At the PET-OMat-S (machine-learned potential) level, TbIrSi2 (No. 71) (under uniaxial strain of -3% in the [100] direction, other dimensions fixed) shows a strain-induced change in total energy of 11.97 meV/atom and a stress along the uniaxial loading direction (positive for tension) of -7.207 GPa.

At the r2SCAN+D3(BJ) level, Al3As2Sb (No. 156) (biaxially strained by +1% in the (0001) plane) shows a calculated E_g^dir of 0.752 eV.

According to PET-OMat-S (machine-learned potential), ScFeO3 (No. 161) has a mean atomic volume of 11.2 Å3/atom.

According to PBE+D3(BJ), In2SSe2 (P3m1) (at 1.5 GPa) has a mean atomic volume of 23.6 Å3/atom.

According to GGA-PBEsol, AuBi3 (No. 123) (at 4 GPa) has a volumetric strain of -5.969 %.

According to LDA, AgSnF6 (P-1) (-3% biaxial strain in the (001) plane) has a largest Ag–ligand distance in the first coordination shell of 2.075 Å and an out-of-plane strain ε_⊥ for the (001) orientation of 3.160 %.

At the PBE+D3(BJ) level, InAlPAs (Pmm2) shows a mean atomic volume of 24.0 Å3/atom.

At the GGA-PBEsol level, cubic BaZrO3 (Pm-3m) (at 4 GPa) shows a K_0 of 181 GPa.

According to PET-MAD-S 1.6 (machine-learned potential), SrCa2F6 (No. 164) (biaxially strained by -2.4% in the (0001) plane) has a mean atomic volume of 14.0 Å3/atom.

According to r²SCAN, TaW2Mo3C6 (No. 156) (biaxially strained by +1.5% in the (0001) plane) has an out-of-plane strain ε_⊥ for the (0001) orientation of -0.533 %.

At the revTPSS level, beta-NiZn (No. 221) shows a mean atomic volume of 11.2 Å3/atom. In experiments on it, the volume is 12.30 Å³/atom (diffraction).

According to B3PW91, Cd4SSeTe2 (No. 6) (biaxially strained by +3% in the (001) plane) (remark: doubtful: the step to a band edge, which was taken from another method's bands, may not hold here) has a calculated E_g^dir of 0.803 eV.